Calculated properties

Compound & Symmetry & Method & Bulk modulus B0 [GPa] & measured \\
\hline
TiTa₂Nb₂ & I4/mmm, #139 & DFT (PBEsol) & 173 & - \\
Ba₃H₅I & Cmcm, #63 & r2SCAN+rVV10 & 31 & - \\
Sc4Rh3Cu & Im-3m & r2SCAN meta-GGA & 135 & - \\
strontium metasilicate & P2₁2₁2₁, #19 & r2SCAN meta-GGA & 64 & SrSiO3 (Pm-3m): bulk modulus 211 GPa (diamond-anvil cell P-V data) \\
Nb6Cu7 & R-3m & r2SCAN meta-GGA & 179 & - \\
copper indium ditelluride & I4̄2d, #122 & r2SCAN+rVV10 & 52 & bulk modulus 45.4 GPa \\
Pd₈ReSe₁₅ & P1, #1 & r2SCAN+rVV10 & 73 & - \\
Ag₂Au₃ & P4/m, #83 & r2SCAN meta-GGA & 133 & - \\
Lu₃Ni₂Ga₄ & P6̄, #174 & r2SCAN meta-GGA & 103 & - \\
ErB2C2 & P4/mbm & r2SCAN meta-GGA & 193 & - \\
Y₅Ni₂Bi & I4/mcm, #140 & r2SCAN+rVV10 & 65 & - \\
Re2Si & I4/mmm & r2SCAN meta-GGA & 340 & - \\
SrAg₂GeSe₄ & I222, #23 & r2SCAN+rVV10 & 45 & - \\
MoBe & Cmcm & r2SCAN meta-GGA & 223 & - \\
ScIn3O6 & Ia-3 & r2SCAN meta-GGA & 170 & - \\
IrSi₂ & Fm3̄m, #225 & r2SCAN meta-GGA & 201 & - \\
HfPtGa & P6̄2c, #190 & r2SCAN meta-GGA & 179 & - \\
Ag₃SnTe₄ & I4̄2m, #121 & r2SCAN meta-GGA & 43 & - \\
SrSi₇N₁₀ & Pc, #7 & r2SCAN+rVV10 & 166 & - \\
beta-iron disilicide & - & r2SCAN+rVV10 & 200 & bulk modulus 243.5 GPa \\
SrMg₂₄Zn₃Ni₄O₃₂ & I4/mmm, #139 & r2SCAN+U & 167 & - \\
Ti2NbSi & P42/n & r2SCAN meta-GGA & 145 & - \\
LaSc₂Si₄ & Immm, #71 & r2SCAN meta-GGA & 98 & - \\
Er₄ZnIn₃ & P4/mmm, #123 & r2SCAN+rVV10 & 70 & - \\
Gd₃GaO & Pm3̄m, #221 & r2SCAN+rVV10 & 89 & - \\
Hf₄Bi₃Te & Pmmn, #59 & r2SCAN+rVV10 & 49 & - \\
CoHPO3·H2O & Pca21 & r2SCAN+rVV10 & 54 & - \\
BaMgIn11 & C2/m & r2SCAN+rVV10 & 42 & - \\
Li2CrO3 & C2/c & r2SCAN+U & 92 & - \\
ZrTi₂O₆ & P1, #1 & r2SCAN meta-GGA & 176 & - \\
Ni8Ge & I4/mmm & r2SCAN meta-GGA & 211 & - \\
thallium magnesium trifluoride & Pm3̄m, #221 & r2SCAN meta-GGA & 80 & - \\